First-principles data

compound  space group  system  theory  remark  result  observed
HfTi<sub>2</sub>SiC<sub>4</sub>  P3m1  (0001) plane strained biaxially by +1.6%  TM  -  E<sub>strained</sub> − E<sub>unstrained</sub> 4.177 meV/atom; avg. in-plane stress (+ = tension) 3.190 GPa  -
TaZnAl<sub>2</sub>  I4/mmm  -  r²SCAN  -  bulk resistivity at room temperature 16.6 μΩ cm  -
NiAs-type CoS  P63/mmc  -  TPSS  -  formation energy -0.26 eV atom⁻¹  formation enthalpy = -82.8 kJ/mol, or -0.429 eV/atom
Cu<sub>2</sub>ZnSnS<sub>3</sub>Se  P1  uniaxial [010] strain of -1%  r²SCAN  -  longest Sn bond length in the first coordination shell 2.544 Å; average Poisson strain 0.381 %  -
CaCo<sub>2</sub>O<sub>6</sub>  P-31m  +2.25% uniaxial deformation along [11-20], cell otherwise fixed  r2SCAN+rVV10  -  magnetic moment 0.44 μB per atom  -
TaHfMoS6  P3m1  -  r2SCAN+D3(BJ)  -  formation energy -1.28 eV atom⁻¹  -
Hg<sub>4</sub>TeS<sub>3</sub>  P-43m  -  Stillinger-Weber (force field)  -  modulus of rigidity (Hill average) 20.74 GPa; E<sub>VRH</sub> 55.84 GPa; frequency of the highest optical mode at Γ in the computed cell 338.8 cm^-1; alloy formation enthalpy from the F-43m parent compounds HgTe and HgS 19.85 meV/atom; Poisson's ratio (Voigt–Reuss–Hill average) 0.346; speed of sound (longitudinal, polycrystalline) 3.346 km s⁻¹  -
Ca<sub>4</sub>PdPtAu<sub>2</sub>P<sub>4</sub>  Imm2  -  r2SCAN+SOC  -  calculated energy band gap 0.00 eV  -
Si<sub>6</sub>GeC<sub>5</sub>  P31m  -  MACE-MPA-0 (machine-learned potential)  -  lowest ω<sub>opt</sub>(Γ) (< 0 if imaginary) 163.2 cm^-1  -
Hf3Rh3Ni2B  P-62m  -  MACE-MPA-0 (machine-learned potential)  -  bulk elastic modulus 189 GPa  -
RbRhSe<sub>2</sub>  R3m  -  PBEsol  -  effective mass of electrons 0.31 m0  -
Hg<sub>3</sub>ZnSe<sub>4</sub>  R3m  under biaxial strain of +2% in the (11-20) plane, other dimensions fixed  MACE-MPA-0 (machine-learned potential)  -  lowest ω<sub>opt</sub>(Γ) (< 0 if imaginary) 21.72 cm^-1  -
YSc<sub>3</sub>Ge<sub>4</sub>  Cm  -  r²SCAN  -  DOS near E<sub>F</sub> (about ±0.4 eV) 0.479 states/eV per atom; frequency of the highest optical mode at Γ in the computed cell 252.3 cm^-1; alloy formation enthalpy from the Cmcm parent compounds ScGe and YGe 25.79 meV/atom  -
Zr3PdAu5Al3  Imm2  -  PBEsol  -  DOS near E<sub>F</sub> (about ±0.4 eV) 0.331 states/eV per atom  -
AuBiOTe  P4/nmm  on the lattice of AgBiOTe  r²SCAN  -  lowest ω<sub>opt</sub>(Γ) (< 0 if imaginary) -67.02 cm^-1  -
La<sub>2</sub>FeZnO<sub>6</sub>  R-3  at p = 10 GPa  HSE06  -  average volume per atom 11.0 A^3/atom  -
Ga<sub>2</sub>CO  R-3m  -  r²SCAN  -  average volume per atom 11.0 A^3/atom  -
SrSnCl6  Fm-3m  -  GLLB-SC  -  effective mass of electrons 0.59 m0  -
BiCuSeO  P4/nmm  -  PET-OMAD-S (machine-learned potential)  -  average volume per atom 16.9 A^3/atom  -
CsInCl<sub>3</sub>  Fm-3m  -  B1WC  -  calculated energy band gap 2.06 eV  CsInCl3 (charge-ordered distorted double perovskite, I4/m): optical gap = 3.0 eV (300 K, optical absorbance)
RhCu<sub>7</sub>  Fm-3m  -  PBEsol+DMFT  -  largest paramagnetic-state d-shell local moment at long times 0.082 μ_B; largest instantaneous d-shell magnetic moment 1.105 μ_B; quasiparticle mass renormalisation 1.047  -
Sc<sub>2</sub>Se<sub>3</sub>  R-3c  -  PET-MAD-S 1.6 (machine-learned potential)  -  formation energy -1.94 eV atom⁻¹  -
MgAu2Al  P4/mmm  -  rMS-RPBEl  -  DOS near E<sub>F</sub> (about ±0.2 eV) 0.255 states/eV per atom; mean Fermi velocity ⟨v<sub>F</sub>⟩ 12.51 10⁵ m/s  -
W<sub>4</sub>AlC<sub>2</sub>As  P-6m2  -  MACE-MPA-0 (machine-learned potential)  without LO-TO splitting  highest phonon wavenumber at q = 0 (without LO–TO splitting) 415 cm^-1  -
Cd<sub>3</sub>HgSb<sub>4</sub>P<sub>4</sub>  R3m  -  PBEsol  doubtful  DOS near E<sub>F</sub> (about ±0.4 eV) 0.367 states/eV per atom  -
2H-Si  -  (0001) plane strained biaxially by -1.5%  rMS-RPBEl  -  average volume per atom 19.9 A^3/atom  unstrained Si (Fd-3m): volume = 20.02 Å³/atom (diffraction)
K2SeS  P63mc  +3% biaxial strain in the (0001) plane  PBEsol  -  E<sub>strained</sub> − E<sub>unstrained</sub> 7.874 meV/atom; avg. in-plane stress (+ = tension) 1.295 GPa  -
Ti<sub>3</sub>MoCuNi  I4/mmm  (110) plane strained biaxially by +1%  CHGNet 0.3.0 (machine-learned potential)  -  E<sub>strained</sub> − E<sub>unstrained</sub> 0.870 meV/atom; avg. in-plane stress (+ = tension) 0.963 GPa  -
CdHg<sub>2</sub>Zn<sub>2</sub>Te<sub>5</sub>  I-4m2  -  MACE-MPA-0 (machine-learned potential)  -  formation energy -0.36 eV atom⁻¹  -
NiSnO<sub>2</sub>  P6<sub>3</sub>/mmc  -  HSE06  not the ground state  v<sub>t</sub> (polycrystal) 3.235 km s⁻¹; Debye temperature Θ<sub>D</sub> from the average sound velocity 460.3 K  -
Cd<sub>2</sub>ZrO<sub>4</sub>  Imma  -  LDA  -  effective mass of electrons 0.31 m0  -
Zr<sub>8</sub>Co<sub>2</sub>NiPd  P422  -  mBEEF  -  average volume per atom 18.4 A^3/atom  -